DFT results

nevskite (BiSe) / rVV10 / volume 31.1 Å3/atom; vs measured: BiSe (Fm-3m): volume = 26.87 Å³/atom (diffraction)
RaAgSF (space group P4/nmm) / mBJ / harmonic average of the effective mass of holes over crystal directions 1.212 m0